First-principles data

Task: estimate the r2SCAN+D3(BJ)-ATM result for a B_Ge center in tetragonal GeO8SiTh2 in I-4m2 (on 1 of 4 sublattice sites).
Answer: calculated largest spacing between adjacent energy levels near the Fermi level 4.555 eV and calculated gap between the highest occupied and lowest unoccupied levels 0.320 eV

Q: What does DFT (PBEsol) give for 3C-silicon carbide?
A: The VRH shear modulus G is 185.5 GPa, the aggregate Young's modulus Y (VRH) is 435.5 GPa, the Poisson's ratio (Voigt–Reuss–Hill average) is 0.174, the polycrystalline longitudinal sound velocity is 12.11 km/s, the polycrystalline shear wave velocity is 7.609 km/s and the Debye temperature (elastic) is 1143 K.
As measured, SiC (F-43m) has a shear modulus of 186 GPa (β), a Young's modulus of 470 GPa (sphalerite), a Poisson's ratio of 0.16 (beta, ceramic, sintered, about 93% dense), a longitudinal speed of sound of 11.2 km/s (cubic) and a Debye temperature of 1200 K (3C, 300 K). As measured, SiC (phase not stated) has a transverse speed of sound of 7.8 km/s (ceramic, armour-grade tile, density 3.154 g/cm3, ultrasonic).

Task: estimate the PBE+D3 result for a neutral Vac_F center in sellaite (magnesium fluoride) (-2.4% biaxial strain in the (001) plane, 24-atom supercell) (remark: doubtful: a missing or small moment may come from starting with too little spin, or none).
Answer: calculated largest spacing between adjacent energy levels near the Fermi level 5.215 eV and calculated gap between the highest occupied and lowest unoccupied levels 0.000 eV
Measurements on undoped MgF2 (P42/mnm) find a band gap of 12.4 eV (reflectance).

Q: What does MACE-MPA-0+D3(BJ) (machine-learned potential) give for trigonal Ba3NbO9SrTa in P3m1?
A: The ΔE_f is -3.13 eV atom⁻¹.

Q: What does HSE06@PBE give for rhombohedral potassium bismuth sulfide in R-3m?
A: The calculated largest spacing between adjacent energy levels near the Fermi level is 2.214 eV and the calculated gap between the highest occupied and lowest unoccupied levels is 2.214 eV.
In the lab, it shows a band gap of 1.55 eV (powder, diffuse reflectance).

Task: estimate the DFT (PBEsol) result for rhombohedral NiRu3Y2 in R-3m.
Answer: electronic density of states near the Fermi level (within about 0.4 eV) 0.865 states/eV per atom

Q: What does DFT (PBEsol) give for monoclinic Al2B3N2P3 in Cm?
A: The ΔE_f is -0.52 eV atom⁻¹.

Task: estimate the revPBE+D3(BJ) result for a neutral F_i center in rhombohedral AsGePZn in R3m (supercell of 28 atoms).
Answer: electronic density of states near the Fermi level (within about 0.4 eV) 0.133 states/eV per atom